orthorhombic CaTiO3 (space group Pnma), (001) surface plane, 5.3 Å film; PBE; valence band maximum below the vacuum level: 6.04 eV
monoclinic Fe2SbAsS2 (space group Pc); PBE (remark: without LO-TO splitting); highest optical phonon frequency at Γ: 442 cm^-1
trigonal Al2Cu (space group P-3m1); LDA; DOS near EF (about ±0.2 eV): 0.269 states/eV per atom
scheelite-type AgO4I, (001) surface plane, 11.7 Å film; PBEsol; average distance from each atom to its closest neighbor: 1.904 Å; slab thickness between the outermost nuclei: 10.87 Å; closest atom–atom distance: 1.791 Å
wurtzite BN, (10-10) surface plane, 6.6 Å film; PBEsol; average distance from each atom to its closest neighbor: 1.417 Å; slab thickness between the outermost nuclei: 7.047 Å; closest atom–atom distance: 1.417 Å
rhombohedral CoNi (space group R-3m), (10-10) surface plane, 3.5 Å film; optB88-vdW; DOS near EF (about ±0.2 eV): 1.433 states/eV per atom; spin polarization near EF: -77.92 %; highest spin moment of any atom: 1.895 Bohr magnetons
orthorhombic ordered Zr0.5Ti0.5Si (space group Pmn21); PBE (remark: doubtful: it includes the strain energy of another functional's geometry); ΔEf: -0.83 eV per atom
orthorhombic HfZrNbN3 (space group Imm2); LDA; DOS near EF (about ±0.2 eV): 0.314 states/eV per atom
trigonal PbCdSnTe3 (space group P3m1); PET-MAD-S 1.6 (machine-learned potential); bulk elastic modulus: 42 GPa
delafossite PrCuO2; PBE; lattice parameter a: 3.746 Å; c lattice constant: 17.13 Å; volumetric mass density: 5.657 g/cm3; average distance from each atom to its closest neighbor: 1.966 Å; closest atom–atom distance: 1.823 Å; vs experiment: a = 3.752, c = 17.086 Å (delafossite)
triclinic ordered Mg0.25Zn0.75Ge0.5Si0.5N2 (space group P1); HSE06@PBE; calculated bandgap: 4.13 eV
cubic ordered In0.75Ga0.25P (space group P-43m); PET-OMat-S (machine-learned potential); G_VRH: 33.64 GPa; Young's modulus E in the Hill approximation: 85.55 GPa; energy relative to the composition-weighted average of InP and GaP in their F-43m forms: 14.27 meV atom⁻¹; Hill-averaged Poisson ratio: 0.272; Vickers hardness (empirical model): 5.080 GPa; longitudinal sound velocity vl (polycrystalline): 4.896 km s⁻¹
hexagonal SrCl2 (space group P-62m); LDA; calculated bandgap: 4.51 eV; vs experiment: SrCl2 (Fm-3m): band gap = 7.5 eV (Cl K and L2)
Ga4AlP2As3 (space group Cm); PBE0; calculated bandgap: 2.69 eV
Ti2WSi6, (100) film, about 8 Å thick ({001} on the underlying tetragonal axes), with Al for the outermost Si; PBEsol; average distance from each atom to its closest neighbor: 2.614 Å; thickness between the outermost atoms: 6.840 Å; minimum distance d_min from a substitution site to any atom in the rest of the slab: 2.641 Å
monoclinic ordered TiSi0.875Ge0.125 (space group P2/m), As_{Si} center (site 5 of 5), 1 in 14; PBEsol; lattice parameter a: 7.506 Å; lattice parameter b: 3.604 Å; c lattice constant: 8.585 Å; average bond length at the dopant site (12 nearest neighbors): 2.767 Å; change in average atomic volume: 1.240 %